Computed values

[rev-vdW-DF2] monazite-type strontium chromate(VI): lattice parameter a = 6.738 Å, length of lattice vector b = 7.402 Å, cell length c = 8.602 Å, β = 126.65 deg [experiment: a = 7.065, b = 7.376, c = 6.741 Å (monazite-type, P21/n setting, powder XRD, on the paper's own axes)]
[r²SCANh] orthorhombic gadolinium ferrite: mean atomic volume = 11.4 Å³/atom [experiment: volume 11.50 Å³/atom (diffraction)]